Simulation summary

| Compound | Symmetry | Case | experiment | Theory | Remark | Result |
|---|---|---|---|---|---|---|
| C₂F₆O₃ | P-1 | at 1.5 GPa | - | r2SCAN+D3(BJ) | - | frequency of the lowest Γ-point optical mode (negative values denote imaginary frequencies) 44.32 cm⁻¹ |
| zirconium platinum gallium antimonide Zr₂Pt₂GaSb | I-42d | - | - | r2SCAN | - | unit cell dimension a 6.292 Å; c-axis lattice parameter 12.56 Å; density ρ 10.20 g cm⁻³; average distance from each atom to its closest neighbor 2.684 Å; shortest bond length from Pt to its first coordination sphere 2.664 Å; maximum distance from Pt to its first-shell neighbors 2.784 Å |
| Cd₅BeSe₂Te₄ | P3m1 | - | - | PBEsol | - | frequency of the lowest Γ-point optical mode (negative values denote imaginary frequencies) 19.73 cm⁻¹; isotropic average of the lattice thermal conductivity tensor at 300 K 3.113 W m-1 K-1; κL (⊥ c, 300 K) 3.440 W m-1 K-1; average lattice thermal conductivity of the isotopically pure crystal at 300 K 3.160 W m-1 K-1 |
| ordered Si₀.₅Sn₀.₅ | P-4m2 | - | - | PET-OMAD-S (machine-learned potential) | - | formation energy per atom 0.14 eV/atom |
| MoGeO₂ | R-3m | -1% uniaxial strain along [11-20] | - | LDA | doubtful | N(E) within ~0.2 eV of EF 0.336 states/eV per atom |
| CuAu-ordered copper indium sulfide | P-4m2 | - | CuInS2 (roquesite, I-42d): Debye temperature 273 K (extrapolated to 0 K) | LDA | - | elastic stiffness c44 38.20 GPa; Poisson's ratio νH in the Hill approximation 0.349; polycrystalline longitudinal sound velocity 4.941 km s⁻¹; isotropic aggregate VS 2.381 km s⁻¹; Debye temperature ΘD from the average sound velocity 292.9 K |
| ordered Ga₀.₇₅Al₀.₂₅N | P-43m | +2.4% biaxial strain in the (001) plane, other dimensions held | Ga0.75Al0.25N (alloy, P63mc): band gap 3.95 eV (film, 106 nm, 300 K, spectroscopic ellipsometry) | DD-r2SCANH | - | calculated Eg^dir 3.593 eV |
| Rh-In compound Rh₂In₃ | P-3m1 | - | - | PBEsol+DMFT | - | largest long-lived d-shell local moment in the paramagnetic state 0.052 μ_B; highest instantaneous on-site magnetic moment of the d electrons 1.134 μ_B; quasiparticle mass renormalization 1.083 |
| ordered Cd₀.₆Mg₀.₄S | I-4m2 | - | - | PBEsol | - | calculated electronic band gap 1.77 eV |
| Nb-Mn-Sn compound Nb₂Mn₃Sn | R-3m | on the lattice of Nb2Mn3Ge | - | MACE-MPA-0 (machine-learned potential) | - | frequency of the lowest Γ-point optical mode (negative values denote imaginary frequencies) 117.8 cm⁻¹ |
| Sc-Co-Hf compound ScCo₂Hf | Fm-3m | - | - | HSE06 | - | net magnetization 0.28 μ_B/atom |
| CuZr2 | C2/m | at 7.5 GPa | - | LDA | - | N(E) within ~0.2 eV of EF 0.964 states/eV per atom |
| Ti₂PSe₂ | C2/m | - | - | rVV10 | - | N(E) within ~0.4 eV of EF 0.422 states/eV per atom |
| ordered Si₀.₁Ge₀.₉ | I-4m2 | - | - | PBEsol | doubtful: the gap is so narrow that the bands may be inverted | harmonic average of the effective mass of holes over crystal directions 0.037 m₀ |
| AuO₂F₆ | P-1 | at 2 GPa | - | r2SCAN+D3(BJ)-ATM | - | largest local spin magnetic moment μ_spin 0.336 μ_B |
| ordered Mg₀.₂Hg₀.₂Zn₀.₆Te | R3m | - | - | optB88-vdW | - | formation energy per atom -0.46 eV/atom |
| ordered Ga₀.₂₅Al₀.₇₅N | P-4m2 | - | - | PBEsol | without LO-TO splitting | maximum zone-center phonon frequency (no LO-TO splitting) 811 cm⁻¹ |
| ordered In₀.₅Ga₀.₅BN₂ | Amm2 | - | - | r2SCAN | - | frequency of the lowest Γ-point optical mode (negative values denote imaginary frequencies) 122.3 cm⁻¹; relative permittivity εr (electronic contribution, averaged over directions) 5.908; static refractive index n(0) averaged over directions 2.431 |
| In₂ZnTe₂Se₂ | C2 | - | - | PBEsol+U+D3(BJ)-ATM | - | volume 28.5 Å³/atom |
| Sn₂TiS₂Se₄ | C2/m | - | - | LDA | - | N(E) within ~0.4 eV of EF 0.273 states/eV per atom |
| Rh-Ni-Ag-Al compound RhNi₂AgAl₄ | P4/mmm | - | - | SevenNet-0 (machine-learned potential) | - | formation energy per atom -0.58 eV/atom |
| ordered LaRuGe₀.₅Si₀.₅ | P4mm | at 8 GPa | - | MS-PBEl | - | volume 19.8 Å³/atom |
| SrBi2HfO6 | R3 | - | - | WC | - | calculated electronic band gap 3.13 eV |
| Pd-Au-Cu-Sn compound Pd₄AuCuSn₂ | Amm2 | - | - | r2SCAN+rVV10 | - | N(E) within ~0.2 eV of EF 0.415 states/eV per atom |